compound	space group	system	method	remark	volume per atom [Å3/atom]	experiment
PdNiGe2	Pmn2_1	(010) in-plane biaxial strain of -1.6%	LAK	-	15.4	-
rock salt silver(I) chloride	Fm-3m	-	MACE-MPA-0 (machine-learned potential)	-	22.3	volume 21.33 Å³/atom (diffraction)
TaNbO5	Pmm2	-	MACE-MPA-0+D3(BJ) (machine-learned potential)	-	14.2	-
SnGe3	P-6m2	-	DFT (PBE)	-	27.0	-
Ru2RhNi	P2/m	at 5 GPa	DFT-LDA	-	12.4	-
PdPtF6	R-3	-	DFT (PBE)	-	14.4	volume 13.11 Å³/atom (diffraction)
Ga2AlAs3	P3m1	-	GFN1-xTB (tight binding)	-	23.2	-
BiSbTe3	R3m	-	PBE+D4	-	33.0	-
HfZr3C2N2	Cm	(001) in-plane biaxial strain of -3%	PET-OMAD-S (machine-learned potential)	-	11.6	-
W3MoO12	Pmmm	-	DFT (PBE)	-	14.1	-
NaLiS2	P6_3/mmc	-	MACE-MPA-0 (machine-learned potential)	-	19.7	-
Ca2Sn2Se3Te3	Cm	-	DFT-LDA	-	28.7	-
Ni3SeO6	R3	-	DFT (PBEsol)	not the ground state	9.6	-
high-temperature clinoenstatite (MgSiO3)	C2/c	-2% uniaxial strain along [010]	DFT (PBEsol)	-	10.7	unstrained MgSiO3 (Pbca): volume 10.39 Å³/atom (diffraction)
La2FeTiS6	Fm-3m	-	MACE-MPA-0 (machine-learned potential)	-	20.4	-
K2NiZnF6	P4/mmm	-	PBE+U	-	13.8	-
Cs2LiLuCl6	R-3m	-	WC	-	28.1	-
Na3As-type rubidium antimonide	-	-	r2SCAN meta-GGA	-	49.4	-
paraelectric LN	-	+1% [1-100] uniaxial strain	DFT (PBEsol)	-	10.6	unstrained LiNbO3 (R-3c): volume 10.29 Å³/atom (diffraction)
PdTe2 (palladium ditelluride)	Pa-3	-	DFT (PBEsol)	-	23.7	PdTe2 (P-3m1): volume 23.90 Å³/atom (113 K, diffraction)
ScAlSiO	R-3m	-	r2SCAN meta-GGA	-	16.0	-
BeAl	P-6m2	at 12 GPa	SevenNet-0 (machine-learned potential)	-	11.7	-
Ga4N3P	P3m1	(10-10) in-plane biaxial strain of -3%	GFN1-xTB (tight binding)	-	15.0	-
BaCuTeF	P4/nmm	-	DFT (PBEsol)	-	22.0	-